Computed values

Within DFT (LDA), LiSnAs (space group P3m1) is found to have an enthalpy of formation of -0.31 eV atom⁻¹. Within DFT-HSE06, KCsO2Cl (space group Cm, #8) is found to have a mean atomic volume of 27.9 Å3/atom. Within DFT (LDA), Cd2Mg2SSe3 (space group P3m1, #156) is found to have a mean atomic volume of 25.9 Å3/atom. In3BNSb3 (space group R3m, #160) was studied in AM05, where its mean atomic volume equals 25.4 Å3/atom. wurtzite CdS (space group P63mc, #186) was studied in DFT-PBEsol, where its mean atomic volume equals 24.8 Å3/atom. Experiment gives it a volume of 25.12 Å³/atom (diffraction). Zn3HgCdS3Te2 (space group Cm, #8) was studied in DFT-r2SCAN, where its directional harmonic mean hole mass ⟨1/mh*⟩⁻¹ equals 0.427 m_e and its mixing enthalpy with respect to Cm Cd2Zn3S3Te2 and Cm Hg2Zn3S3Te2 equals 1.066 meV per atom. Within MN15, stannite CdCu2GeTe4 is found to have a calculated direct gap Eg,dir of 2.013 eV. ZnMoTiHf (space group P4mm, #99) was studied in DFT (LDA), where its mean atomic volume equals 15.9 Å3/atom. MgS (space group P42/mnm, #136) was studied in PET-MAD-S 1.6+D3(BJ) (machine-learned potential), where its isotropic average of the lattice thermal conductivity tensor at room temperature equals 18.94 W/m-K, its lattice thermal conductivity perpendicular to the c axis at room temperature equals 16.80 W/m-K, its c-axis κ_lat at room temperature equals 23.21 W/m-K and its average lattice thermal conductivity of the isotopically pure crystal at room temperature equals 19.53 W/m-K. Within optB88-vdW, Hf2ZrS4Te2 (space group P3m1) is found to have a near-Fermi-level density of states (DOS, window half-width ≈ 0.2 eV) of 0.243 states/eV per atom. Within DFT (LDA), L12 Fe3Ge is found to have a near-Fermi-level density of states (DOS, window half-width ≈ 0.2 eV) of 1.192 states/eV per atom, an average Fermi velocity of 1.817 10⁵ m/s, a spin polarisation of the electronic states near the Fermi level of -42.96 % and a maximum spin magnetic moment on a single atom of 1.912 μ_B. In experiments on it, the ordered moment is 2.2 μB (for Fe, magnetization and Mossbauer spectroscopy). Cu3AsS4 (space group P-43m, #215) (at 0.5 GPa) was studied in SevenNet-0 (machine-learned potential) (remark: without LO-TO splitting), where its top zone-centre optical mode equals 280 1/cm. Within N12, ZnRbAs (space group P4/nmm, #129) is found to have a lowest zone-center optical phonon frequency (negative if imaginary) of 57.43 1/cm. Within PET-OMAD-S (machine-learned potential), Ga2CuAgSe4 (space group I-42m, #121) is found to have an elastic stiffness constant C44 of 31.70 GPa, a Voigt-Reuss-Hill Poisson ratio ν_VRH of 0.340, a longitudinal sound velocity vl (polycrystalline) of 4.012 km/s, a shear sound speed (polycrystalline) of 1.978 km/s and a Debye temperature ΘD from the average sound velocity of 232.8 K. Within DFT-PBEsol, Al2W (space group Cmcm, #63) is found to have a near-Fermi-level density of states (DOS, window half-width ≈ 0.2 eV) of 0.270 states/eV per atom and a Drude plasma energy ħω_p averaged over directions of 2.302 eV. Zr5SiN8 (space group R-3m, #166) was studied in PBE0 (remark: doubtful: the cell and its end members may not have kept one structure), where its mixing enthalpy with respect to Fd-3m Si3N4 and Fd-3m Zr3N4 equals 185.5 meV per atom. Within DFT-PBEsol, Ga3Ir3TiHf2Mg3 (space group Imm2, #44) (remark: without LO-TO splitting) is found to have a top zone-centre optical mode of 358 1/cm. Within PET-OMAD-S (machine-learned potential), PtSrSb2 (space group Cmmm, #65) (remark: without LO-TO splitting) is found to have a top zone-centre optical mode of 186 1/cm. Al2CTe (space group I-42d, #122) was studied in optB88-vdW, where its average electron effective mass equals 0.31 m_e. CoAlF6 (space group R-3, #148) was studied in HLE17, where its calculated energy gap equals 0.00 eV. Within r2SCAN+D3(BJ)-ATM, IrRbCs2H6 (space group Fm-3m, #225) (remark: doubtful) is found to have a directional harmonic mean hole mass ⟨1/mh*⟩⁻¹ of 8.021 m_e. TiTaHfSi6 (space group P2, #3) was studied in DFT-HSE06, where its mean atomic volume equals 14.7 Å3/atom. Within r2SCAN+D3(BJ)-ATM, Ge2SSe3 (space group C2) is found to have an enthalpy of formation of -0.34 eV atom⁻¹. AlAuLa (space group Imm2, #44) was studied in rVV10 (remark: doubtful: it includes the strain energy of another functional's geometry), where its enthalpy of formation equals -0.75 eV atom⁻¹. Within PET-OMat-S (machine-learned potential), Na3InP2 (space group Ibam) (-3% biaxial strain in the (001) plane) is found to have a mean atomic volume of 24.7 Å3/atom. Measurements on unstrained Na3InP2 (P21/c) find a volume of 22.15 Å³/atom (diffraction). Within AM05, MgFeO2 (space group I41/amd) is found to have a net magnetization of 0.99 Bohr magnetons per atom. Cr2Sn (space group I4/mmm) was studied in PET-OMat-S (machine-learned potential), where its Voigt–Reuss–Hill shear modulus equals 55.55 GPa, its Young's modulus (Voigt–Reuss–Hill average) equals 142.2 GPa, its elastic stiffness constant C11 equals 192.1 GPa, its elastic stiffness constant C12 equals 85.18 GPa, its elastic stiffness constant C13 equals 70.15 GPa and its elastic stiffness constant C33 equals 148.3 GPa. Mg5S2Te3 (space group I-4m2) (+1.8% shear strain between [110] and [001]) was studied in DFT-PBEsol, where its low-frequency dielectric constant equals 8.0. IrLiCs2Br6 (space group P-3m1, #164) was studied in PET-OMat-S (machine-learned potential), where its enthalpy of formation equals -1.32 eV atom⁻¹. Within DFT-r2SCAN, TaPt3 (space group Pm-3m) (remark: without LO-TO splitting) is found to have a top zone-centre optical mode of 158 1/cm. Within bond-order (force field), wurtzite GaAs (remark: without LO-TO splitting) is found to have a top zone-centre optical mode of 309 1/cm. As measured, GaAs (P63mc) has a highest zone-centre phonon of 267 cm⁻¹ (nanostructure, Raman scattering at room temperature). GaV2C (space group R3m, #160) was studied in r2SCAN+SOC, where its mean atomic volume equals 11.7 Å3/atom.